## CuInS₂ (R3m)
DFT (PBEsol) results
ΔE_f: -0.46 eV/atom
experimental value: CuInS2 (I-42d): formation enthalpy -221.7 kJ/mol